{"formula": "α-cristobalite SiO2(101) terminated by 4.9 non-geminal single silanol groups per nm²", "case": "reaction O-SiMe3* + H2O → O-H* + SiMe3(OH) (inhibitor's displacement; following O-H* + SiMe3(NMe2) → O-SiMe3* + HNMe2; the grafted Si is bonded to one O of the surface), in-plane supercell area 1.63 nm²", "xc": "transition-state theory on ωB97M-V//r²SCAN+rVV10 with a CCSD(T) cluster correction", "remark": "not checked against measurements", "log10 of the reaction rate per free site in s⁻¹ from the gas at 1 Torr and 100 °C": -15.2, "log10 of the reaction rate per free site in s⁻¹ from the gas at 1 Torr and 200 °C": -11.8, "log10 of the reaction rate per free site in s⁻¹ from the gas at 1 Torr and 300 °C": -9.5, "log10 of the reaction rate per free site in s⁻¹ from the gas at 1 Torr and 400 °C": -7.9, "lg(k/s⁻¹), adsorbed state → TS, at 100 °C": -11.8, "lg(k/s⁻¹), adsorbed state → TS, at 200 °C": -6.8}
{"formula": "tetragonal pentamolybdenum trisilicide", "sg": "I4/mcm", "case": "C_Si, Si (4a) site", "xc": "r²SCAN + defect scattering theory", "remark": "not checked against measurements", "direction-averaged residual resistivity per atomic percent in the dilute limit [μΩ cm per at.%]": 12.8, "residual resistivity increase per at.% of defects along [100], dilute limit [μΩ cm per at.%]": 12.0, "dilute-limit defect resistivity per at.% for current along c [μΩ cm per at.%]": 14.4}
{"formula": "amorphous ternary oxide containing indium and zinc in a mole ratio of 1 to 3", "case": "O atom (bonded to 4 Zn at 1.91 to 2.08 Å), melt-quench model no. 3, without defects", "xc": "HSE06 on r²SCAN geometries", "remark": "such values missed their lab check; a learned potential made the glass", "¹⁷O QCC (C_Q) [MHz]": -1.87}
{"formula": "4H-silicon carbide", "sg": "P6_3mc", "case": "Cu_C, 4H phase, Cu displaced from the quasi-cubic C site on relaxation, +3 charge state, 1×10²⁰ defects per cm³, without phonon-electron scattering, isotropic average", "xc": "HSE06 (partly with r²SCAN force constants) + T-matrix and Boltzmann transport", "remark": "the same calculation in r2SCAN missed its lab check on dopants that give free carriers; the defect's scattering is probably a little low; may not be converged in the phonon mesh; from a small supercell, whose images affect the defect strongly", "lattice thermal conductivity at room temperature with a boundary scattering length of 20 nm [W m-1 K-1]": 23.2, "lattice thermal conductivity at room temperature with a boundary scattering length of 100 nm [W m-1 K-1]": 46.1, "lattice thermal conductivity at room temperature with a boundary scattering length of 1000 nm [W m-1 K-1]": 73.3}
{"formula": "2H-tungsten diselenide", "case": "Vac_Se, 2H polytype, at the measured lattice, charge 0, atom: W with 5 Se at 2.49 to 2.53 Å, 2.5 Å from the defect", "xc": "PBEsol ΔSCF on r²SCAN geometries", "remark": "such values missed their lab check, which had only other elements", "ΔEB(W 4f) relative to the perfect crystal [eV]": -0.01}
{"formula": "isolated neutral As–Bi atom pair", "case": "lowest state found, classical two-body scattering using the repulsive portion of V(R), COM collision energy", "xc": "scalar-relativistic CCSD(T)", "remark": "not checked against measurements", "momentum-transfer cross section at 100 eV [Å²]": 5.14, "momentum-transfer cross section at 300 eV [Å²]": 3.33}
{"formula": "amorphous Si3N4 with 4.3 NH2 and 4.3 NH per nm²", "case": "bis(2,4-dimethylpentadienyl)ruthenium adsorbed on a full inhibitor layer of acetic acid (bound by AcOH + NH2* → C2H3O2* + NH3; 4.3 per nm²), less one molecule per cell,, 1.16 nm² cell", "xc": "r²SCAN+rVV10", "remark": "one patch of a glass that a learned potential made; the slab has a lower form", "smallest separation between an H atom of the molecule and an O atom of an inhibitor [Å]": 2.32, "vertical distance of the precursor's Ru above the undisturbed layer's highest heavy atom [Å]": 1.3, "sum of the Bader net atomic charges over the adsorbed molecule [e]": 0.03}
{"formula": "rhombohedral indium gallium zinc oxide", "sg": "R3m", "case": "Ti_Zn, ordered structure, +2 charge state, defect concentration 1×10²⁰ cm⁻³, 300 K, RTA, electron-phonon scattering neglected", "xc": "HSE06 (partly with r²SCAN force constants) + T-matrix and Boltzmann transport", "remark": "the same calculation in r2SCAN missed its lab check on dopants that give free carriers; the defect's scattering is probably a little low; the real, disordered material conducts heat much less well", "frequency up to which the spectral thermal conductivity integrates to 50% of κ_lat [THz]": 1.6, "phonon mean free path ℓ at which the normalised accumulated κ is 50% [nm]": 210}
{"formula": "HfO2", "sg": "Pca21", "case": "Mo on Hf's site", "xc": "r²SCAN", "QTAIM charge of the Mo atom with the defect in the +2 charge state [e]": 2.87, "QTAIM charge of the Mo atom with the defect in the +1 charge state [e]": 2.62, "QTAIM charge of the Mo atom with the defect in the 0 charge state [e]": 2.32, "QTAIM charge of the Mo atom with the defect in the -1 charge state [e]": 1.94, "QTAIM charge of the Mo atom with the defect in the -2 charge state [e]": 1.56, "QTAIM charge of the Mo atom with the defect in the -3 charge state [e]": 1.17}
{"formula": "cubic Al2Ca", "sg": "Fd-3m", "case": "Al_Ca–V_Ca defect complex", "xc": "GGA-PBEsol", "remark": "the same calculation in r2SCAN missed its lab check on diffusion in compounds", "effective formation energy at 300 °C and exact stoichiometry [eV]": 3.01}
{"formula": "B2 RuGa", "sg": "Pm-3m", "xc": "r²SCAN + SOC", "remark": "not checked against measurements", "ρλ at constant λ [×10⁻¹⁶ Ω m²]": 5.93}
{"formula": "reactant adduct in the vapor-phase ligand-exchange step MoO2Cl2 + AlI3 → MoO2ClI + AlClI2", "case": "in the singlet electronic state", "xc": "ωB97X-D3(BJ)", "Mo–Cl distance (bond broken in the reaction) [Å]": 2.23, "Mo–Cl Mayer BO (bond cleaved in the reaction)": 1.13, "Al–I distance (bond broken in the reaction) [Å]": 2.53, "Al–I Mayer BO (bond cleaved in the reaction)": 0.81, "d(Mo–I) for the bond formed by the reaction [Å]": 3.13, "Mayer bond order of the new Mo–I bond made by the reaction": 0.49}
{"formula": "the reaction CHCHCHC* → CHCHCH* + C* on Si-terminated tetragonal WSi2(112)", "xc": "RPBE//rev-vdW-DF2", "remark": "the surface itself rearranges; the barrier may be too low, as DFT didn't follow the whole path; a much lower path may exist", "transition-state energy relative to the adsorbed reactant [eV]": 1.59}
{"formula": "full-Heusler Ni2ZrSn", "xc": "RPBE", "unit-cell parameter a [Å]": 6.366, "lab value": "a = 6.276 Å (diffraction)"}
{"formula": "Rh(110) slab with a single Br-for-Rh substitution at 4.0 Å depth", "xc": "rev-vdW-DF2", "remark": "this method missed its lab check on pure metals", "incorporation energy of Br in place of Rh (Br supplied by gaseous HBr minus ½ H2, displaced atom going to crystalline Rh) [eV]": 2.94, "energy change on moving the impurity to this site from an equivalent site 5.2 Å below the surface [eV]": -0.06}
{"formula": "reaction VOBr(g) + e⁻ → VO⁻(g) + Br(g)", "xc": "PBE0-D3(BJ)//ωB97X-D3(BJ)", "remark": "not checked against measurements", "Eth (thermochemical, 0 K) [eV]": 2.77}
{"formula": "amorphous In-Ga-Zn-O (In:Ga:Zn = 4:2:3)", "case": "In atom (bonded to 6 O; 3.28 Å from the defect) at interstitial H (charge -1; as a hydroxyl; nearest metals In at 2.4 Å, In at 2.5 Å, Ga at 2.9 Å, Ga at 2.9 Å and In at 3.1 Å)", "xc": "LAK on r²SCAN geometries", "remark": "such values missed their lab check, which had only other elements; a learned potential made the glass; it may ionize in a larger cell; metals trap two of the electrons, and in HSE06 such forms are almost never as stable as charge +1; includes a lasting rearrangement of the glass", "¹¹⁵In nuclear quadrupole coupling constant (C_Q) [MHz]": 196}
{"formula": "NH2 on O-precovered W(110) (half monolayer, threefold hollows, 2×1 periodicity)", "case": "molecularly adsorbed at 0.88 per nm²", "xc": "RPBE", "length of the shortest adsorbate-to-surface N-W bond [Å]": 2.15}
{"formula": "decomposition of adsorbed CH3CH2CH3 to adsorbed CH3CH2CH2 and adsorbed H on the silicon-terminated (10-11) face of hexagonal MoSi2", "xc": "rev-vdW-DF2", "remark": "this method missed its lab check", "transition-state energy relative to the adsorbed reactant [eV]": 1.44, "apparent activation barrier, referenced to the gas-phase reactant [eV]": 1.11}
{"formula": "bcc Nb Σ33(118)[1-10] STGB", "xc": "GGA-PBEsol", "remark": "the same calculation in r2SCAN missed its lab check", "interfacial energy of the grain boundary [J m-2]": 1.052}
{"formula": "reaction Ta(CH3O)5(g) + 2 SiH3CH3(g) → TaSi2(s) + 5 CO(g) + 19/2 H2(g) + 2 CH4(g)", "xc": "rev-vdW-DF2", "remark": "this method missed its lab check, putting depositions too far uphill", "E_elec(products) − E_elec(reactants) [eV]": 9.47, "Gibbs free energy change at 200 °C for gaseous reactants and products each at 1 bar [eV]": -0.38, "Gibbs free energy change at 300 °C for gaseous reactants and products each at 1 bar [eV]": -2.05, "Gibbs free energy change at 400 °C for gaseous reactants and products each at 1 bar [eV]": -3.73}
{"formula": "Σ11 [1-10] asymmetric tilt boundary with (995)/(-3 -3 13) boundary planes in FCC Al", "xc": "RPBE", "remark": "the same calculation in r2SCAN missed its lab check; a lower structure may exist", "interfacial energy of the grain boundary [J m-2]": 0.384}
{"formula": "clean Pt(111) surface", "case": "C atom (in C9H9O3Ru; bonded to 3 C and Ru; one of 2 alike) of the adsorbed product of the step Ru(dmbd)(CO)3 → C9H9O3Ru* + H* (Ru(dmbd)(CO)3 dissociates at a C-H bond of one of the diene's methyls; dmbd = 2,3-dimethylbutadiene), surface coverage 0.94 nm⁻²", "xc": "RPBE ΔSCF on r²SCAN+rVV10 geometries", "remark": "not checked against measurements; the program warned about the relaxation's electronic state; the product may have lower forms", "core-level C 1s binding-energy shift (relative to C bonded to 3 C and Ru in gaseous Ru(dmbd)(CO)3, after adding the adsorbate-free surface's work function) [eV]": -1.05}
{"formula": "the aqueous cleavage of the Sn-O bond of Sn(CH3)(OH)2-OSn(OH)2CH3 (a cluster model of a tin-oxo resist) by NH3", "case": "3 further explicit waters, etchant at 1 mol/L, a path on which the metal first binds the new group", "xc": "LC-ωPBE-D3(BJ)/SMD//B3LYP-D4", "remark": "this method missed its lab check; includes the metal's uptake of water; the metal may hold too few waters; forms with a further bridge, which can be much lower, were left out", "ΔGRC relative to isolated reactants (T = 25 °C) [kJ/mol]": 4.8, "ΔG‡(TS1) vs. separated reactants (Sn–N formation, 25 °C) [kJ/mol]": 20.8, "G(first intermediate) − G(separated reactants) at 25 °C (intermediate with the bond intact and a new non-water group on the metal) [kJ/mol]": -9.1, "TS2 free energy vs. free reactants (2 H transfers, 25 °C) [kJ/mol]": 11.6, "Gibbs free energy of the second intermediate (bond intact, new non-water ligand on the metal) relative to the separated reactants at 25 °C [kJ/mol]": -30.7, "Gibbs free energy of TS3 (Sn-O bond cleavage) relative to the separated reactants at 25 °C [kJ/mol]": -4.2}
{"formula": "H atom transfer from adsorbed PH3 to the Al-terminated RuAl(100) surface, leaving PH2*", "xc": "rev-vdW-DF2", "remark": "this method missed its lab check; further bonds break past the saddle", "transition-state energy relative to the adsorbed reactant [eV]": 0.62, "apparent activation barrier, referenced to the gas-phase reactant [eV]": -0.09}
{"formula": "O vacancy with 2 added H near the a-SiO2/a-InGaZnO4 interface (model 2)", "case": "z = 3.2 Å into amorphous InGaZnO4, with z = 0 at interface 1", "xc": "HSE06", "remark": "one site in one model; shallow levels aren't counted; the passivant doesn't stay bonded at the defect; the defect moves or rebonds away from this site; its depth differs with its charge", "stable defect charge from VBM to CBM of amorphous InGaZnO4 [e]": 4}
{"formula": "reaction GeHFCl(g) + e⁻ → GeFCl⁻(g) + H(g)", "xc": "r²SCAN-D4//ωB97X-D3(BJ)", "remark": "not checked against measurements", "Eth (thermochemical, 0 K) [eV]": 0.07}
{"formula": "pristine (100) surface of TiN", "case": "reaction [C5H7O2]* + MoCl5 → Cl* + [C5H7O2]MoCl4* at a full inhibitor layer of acetylacetone (enol) (bound by Hacac → C5H7O2* + ½ H2; 3.4 per nm²), in-plane cell area 1.78 nm²", "xc": "optB88-vdW//r²SCAN+rVV10", "remark": "not checked against measurements; from a constrained structure, not a true saddle; the adsorbed precursor is ionized, so this holds only at about one per cell", "reaction barrier from the adsorbed state [eV]": 2.37}
{"formula": "amorphous Al2O3 with 7.2 F/nm²", "case": "reaction Al* + 3 F* + 3 HBr(g) → Al vacancy + AlBr3(g) + 3 HF(g) at a top Al atom (originally bonded to 2 O and 2 F), 1.11 nm² slab cell", "xc": "rev-vdW-DF2//r²SCAN+rVV10", "remark": "r2SCAN+rVV10 missed its lab check on which materials etch; one patch of a glass that a learned potential made; the surface is metastable, as it has a lower form", "total reaction energy per atom removed [eV]": 3.49}
{"formula": "ZnMe2 adsorbed on hydroxylated wurtzite ZnO(10-10), with 3.0 terminal OH, 3.0 bridging OH and 3.0 H2O per nm²", "case": "molecularly adsorbed at 0.75 per nm²", "xc": "r²SCAN+rVV10", "length of the shortest adsorbate-to-surface Zn-O bond [Å]": 2.44, "largest Δd(Zn-C) on adsorption [Å]": 0.035}
{"formula": "bilayer InSe (parallel, AbbA BccB stacking)", "case": "stacking sequence read from the bottom up, capital letters denote anions", "xc": "r²SCAN+rVV10", "interlayer separation measured between the facing planes of atoms [Å]": 3.121, "rigid-layer shear mode frequency [cm-1]": 12.7, "out-of-plane rigid-layer mode frequency [cm-1]": 22.9}
{"formula": "orthorhombic HfAl", "sg": "Cmcm", "case": "Vac_Al", "xc": "PBEsol + dilute-defect thermodynamics", "remark": "not checked against measurements", "effective energy of formation of the defect at low temperature, stoichiometric crystal [eV]": 2.24}